DFT results

Sb3As (R-3m) / HSE (remark: without LO-TO splitting) / highest zone-center phonon: 196 cm-1
Rb4Sr4AsPBi2 (I4mm) / GGA-PBEsol (remark: without LO-TO splitting) / highest zone-center phonon: 188 cm-1
RbCuCl2 (P4/nmm) / PET-OMat-S (machine-learned potential) (remark: without LO-TO splitting) / highest zone-center phonon: 240 cm-1
BaAg2As2 (I4/mmm) / HSE (remark: without LO-TO splitting) / highest zone-center phonon: 211 cm-1
K2Al2Se3Te (C2) / SevenNet-0+D3(BJ) (machine-learned potential) (remark: without LO-TO splitting) / highest zone-center phonon: 383 cm-1
Ge5SSe3Te (R3m) / GGA-PBEsol (remark: doubtful: it relaxed to a cell whose proportions differ from the given one's by over 8%; without LO-TO splitting) / highest zone-center phonon: 234 cm-1
ordered GaTe0.5S0.5 (P6_3mc) / r²SCAN+D3(BJ) (remark: without LO-TO splitting) / highest zone-center phonon: 314 cm-1
GePb5C2 (Pmm2) / r²SCAN (remark: without LO-TO splitting) / highest zone-center phonon: 537 cm-1
rhombohedral KNbO3 (R3m), -2% biaxial strain in the (0001) plane / r²SCAN (remark: without LO-TO splitting) / highest zone-center phonon: 612 cm-1 [expt.: unstrained KNbO3 (R3m): highest zone-centre phonon = 600 cm⁻¹ (A1(TO) frequency)]
RhZnCu4 (F-43m) / PET-MAD-S 1.6 (machine-learned potential) (remark: without LO-TO splitting) / highest zone-center phonon: 388 cm-1
LiSi2Sb3 (Imm2) / HISS (remark: without LO-TO splitting) / highest zone-center phonon: 406 cm-1
Ti4N (Pm-3m) / PET-OMAD-S (machine-learned potential) (remark: without LO-TO splitting) / highest zone-center phonon: 617 cm-1
B1 cadmium(II) sulfide, +1% (110) biaxial strain, out-of-plane dimension fixed / HSE (remark: without LO-TO splitting) / highest zone-center phonon: 118 cm-1 [expt.: CdS (F-43m): highest zone-centre phonon = 246 cm⁻¹ (film, 4.1 nm, 100 K, in situ resonant Raman)]
LaAgOSe (P4/nmm) / vdW-DF2 (remark: without LO-TO splitting) / highest zone-center phonon: 405 cm-1
TiSi3C4 (R3m) / PET-OMat-S (machine-learned potential) (remark: without LO-TO splitting) / highest zone-center phonon: 837 cm-1
BaS3 (Aea2) / r²SCAN (remark: without LO-TO splitting) / highest zone-center phonon: 477 cm-1
K2Tl3InI6 (C2) / r²SCAN (remark: without LO-TO splitting) / highest zone-center phonon: 112 cm-1
NiAs-type baria (P6_3/mmc), -2.4% strain applied along the [1-100] axis / SG4 (remark: without LO-TO splitting) / highest zone-center phonon: 428 cm-1 [expt.: unstrained BaO (Fm-3m): highest zone-centre phonon = 146 cm⁻¹ (infrared TO mode)]
Ag2MnPbS4 (I-42m) / HSE (remark: doubtful: it relaxed to a cell whose proportions differ from the given one's by over 8%; without LO-TO splitting) / highest zone-center phonon: 299 cm-1
Cu2Bi2O2SSe (P4mm), +2.4% strain applied along the [001] axis / HSE06+D3(BJ) (remark: without LO-TO splitting) / highest zone-center phonon: 462 cm-1
MgZnCdHgSe4 (I-4) / Hartree-Fock (remark: without LO-TO splitting) / highest zone-center phonon: 262 cm-1
Cs2CaCdBr6 (Fm-3m) / r²SCAN (remark: without LO-TO splitting) / highest zone-center phonon: 204 cm-1
Cd3Zn2Se2Te3 (R3m), -1.5% (0001) biaxial strain / r²SCAN (remark: without LO-TO splitting) / highest zone-center phonon: 220 cm-1
ordered In0.5Al0.5Ag3 (P4/mmm) / GGA-PBEsol (remark: without LO-TO splitting) / highest zone-center phonon: 203 cm-1
Y2AuAg (Amm2) / HSE (remark: without LO-TO splitting) / highest zone-center phonon: 155 cm-1
SrCu2Te2 (P-3m1) / r²SCAN (remark: without LO-TO splitting) / highest zone-center phonon: 146 cm-1
Pt2AgAu (P2/m), +1% (001) biaxial strain / HSE (remark: without LO-TO splitting) / highest zone-center phonon: 190 cm-1
Ti3Ta2Zn (Cmmm) / GGA-PBEsol (remark: doubtful: the cells may differ in a second way, such as a distortion that only some of them made, so their differences needn't come from the stated change; without LO-TO splitting) / highest zone-center phonon: 254 cm-1
SrAl2C2 (P-3m1), +0.5% (0001) biaxial strain / r²SCAN (remark: without LO-TO splitting) / highest zone-center phonon: 580 cm-1
ordered Ga0.125Al0.875N (Cmmm), -2% (001) biaxial strain / r²SCAN (remark: without LO-TO splitting) / highest zone-center phonon: 842 cm-1
CdPbSe2 (P4/mmm) / GGA-PBEsol (remark: without LO-TO splitting) / highest zone-center phonon: 128 cm-1
Cd2AsI (I-42d), at the lattice parameters of Cd2AsBr / PET-OMAD-S (machine-learned potential) (remark: without LO-TO splitting) / highest zone-center phonon: 267 cm-1